- ordered In$_{0.75}$Ga$_{0.25}$P$_{0.5}$Sb$_{0.5}$ (#8): DFT-PBEsol V/N 28 Å³/atom
- Ga3AlPSb3 (Cm), -1% biaxial strain in the (010) plane: PET-OMat-S (machine-learned potential) V/N 27 Å³/atom
- stannite-type SnCdCu$_{2}$Se$_{4}$: DFT-PBEsol V/N 24 Å³/atom; vs lab value: volume 24.26 Å³/atom (diffraction)
- Sn$_{3}$SiCGe$_{3}$ (#38): DFT-r2SCAN V/N 24 Å³/atom
- Ca$_{3}$SiO$_{5}$ (#215): MACE-MPA-0+D3(BJ) (machine-learned potential) V/N 14 Å³/atom; vs lab value: Ca3SiO5 (Cm): volume 13.36 Å³/atom (diffraction)
- Ti2Ru3PtAl2 (P4/mmm): OFR2 V/N 14 Å³/atom
- ordered Hg$_{0.25}$Mg$_{0.75}$S$_{0.5}$Te$_{0.5}$ (#156): WC V/N 28 Å³/atom
- Bi$_{3}$Ga$_{3}$Te$_{4}$Se$_{2}$ (#2): DFT-HSE06 V/N 30 Å³/atom
- Y2MnV3Al4C2 (Fmmm): r2SCAN+rVV10 (remark: not the ground state) V/N 16 Å³/atom
- Al$_{4}$In$_{4}$NAs$_{7}$ (#160), at p = 2 GPa: DFT-PBEsol V/N 23 Å³/atom
- InSc$_{2}$N$_{3}$ (#164): DFT-HSE06 V/N 12 Å³/atom
- PbBiVO5 (P-1), at 2.5 GPa: CHGNet 0.3.0 (machine-learned potential) V/N 16 Å³/atom